Crystal; Space group; System; Method; Result; experiment
B2 AlRu; -; -1.5% biaxial strain parallel to (111); PBEsol; "lattice parameter a 2.957 Å; mass per unit volume 8.230 g cm⁻³; mean distance to the closest neighbouring atom 2.546 Å; minimum first-shell distance around Al 2.546 Å; d_max from Al to its first coordination shell 2.604 Å; strain component in the direction normal to (111) 1.046 %"; "unstrained AlRu (Pm-3m): a = 2.992 Å (diffraction); unstrained AlRu (CsCl type (B2), Pm-3m): density 7.87 g/cm³ (theoretical density)"
ordered Sc₀.₆In₀.₄N; I4/mmm, tetragonal; -; PBEsol; "lattice parameter a 3.213 Å; lattice constant c 22.79 Å; mass per unit volume 6.133 g cm⁻³; mean distance to the closest neighbouring atom 2.232 Å; minimum first-shell distance around Sc 2.185 Å; d_max from Sc to its first coordination shell 2.294 Å"; -
B19 PdTi; Pmma, orthorhombic; under uniaxial strain of +1.5% in the [010] direction; PBE; "lattice parameter a 4.563 Å; length of lattice vector b 2.841 Å; lattice constant c 4.882 Å; mass per unit volume 8.096 g cm⁻³; mean distance to the closest neighbouring atom 2.738 Å; minimum first-shell distance around Pd 2.738 Å"; PdTi (Pmma): a = 4.56 Å (powder, X-ray diffraction, on the paper's own axes)
Mg₄NSbCl₂; I4̄m2, tetragonal; -; PBEsol; "lattice parameter a 5.108 Å; lattice constant c 11.90 Å; mass per unit volume 3.251 g cm⁻³; mean distance to the closest neighbouring atom 2.400 Å"; -
NbAs; I4₁md, tetragonal; +2% biaxial strain parallel to (001); PBEsol; "lattice parameter a 3.507 Å; lattice constant c 11.35 Å; mass per unit volume 7.981 g cm⁻³; mean distance to the closest neighbouring atom 2.613 Å; minimum first-shell distance around As 2.613 Å; d_max from As to its first coordination shell 2.639 Å"; "unstrained NbAs (NbAs type, I41md): a = 3.452, c = 11.68 Å; unstrained NbAs (tetragonal, I41md): density 7.93 g/cm³"
BiBa₂SbS₆; Fm3̄m, cubic; -; LDA; "lattice parameter a 10.15 Å; mass per unit volume 5.062 g cm⁻³; mean distance to the closest neighbouring atom 2.708 Å"; -
SnO2; C2221; -; r2SCAN; "lattice parameter a 5.709 Å; length of lattice vector b 9.856 Å; lattice constant c 9.689 Å; mass per unit volume 3.672 g cm⁻³; mean distance to the closest neighbouring atom 1.931 Å; shortest distance between tin and a neighbouring atom 1.918 Å"; SnO2 (tetragonal, P42/mnm): density 6950 kg/m³ (293 K)
CdI2-type CoBr₂; -; non-spin-polarized; rev-vdW-DF2; "lattice parameter a 3.568 Å; lattice constant c 5.757 Å; mass per unit volume 5.724 g cm⁻³; mean distance to the closest neighbouring atom 2.461 Å"; "CoBr2 (CdI2 type, P-3m1): a = 3.728 Å; CoBr2 (hexagonal, P-3m1): density 4.91 g/cm³ (298 K)"
CoFeK₂Se₄; C2, monoclinic; +1.2% biaxial strain parallel to (001); PBE; "lattice parameter a 7.380 Å; length of lattice vector b 11.91 Å; lattice constant c 5.523 Å; mass per unit volume 3.773 g cm⁻³; mean distance to the closest neighbouring atom 2.603 Å; minimum first-shell distance around Se 2.324 Å"; -
AlCrTiC; P3m1, trigonal; under uniaxial strain of -3% in the [0001] direction; PBEsol; "lattice parameter a 2.939 Å; lattice constant c 25.41 Å; mass per unit volume 4.854 g cm⁻³; mean distance to the closest neighbouring atom 2.161 Å; minimum first-shell distance around Ti 2.058 Å; d_max from Ti to its first coordination shell 2.063 Å"; -
SnAlCe; I4₁md, tetragonal; -0.8% biaxial strain parallel to (001); PBEsol; "lattice parameter a 4.318 Å; lattice constant c 15.85 Å; mass per unit volume 6.423 g cm⁻³; mean distance to the closest neighbouring atom 2.813 Å; minimum first-shell distance around Ce 3.312 Å; d_max from Ce to its first coordination shell 3.441 Å"; -
ScY₂LaO₆; P3m1, trigonal; -; PBEsol; "lattice parameter a 3.660 Å; lattice constant c 11.48 Å; mass per unit volume 5.707 g cm⁻³; mean distance to the closest neighbouring atom 2.243 Å"; -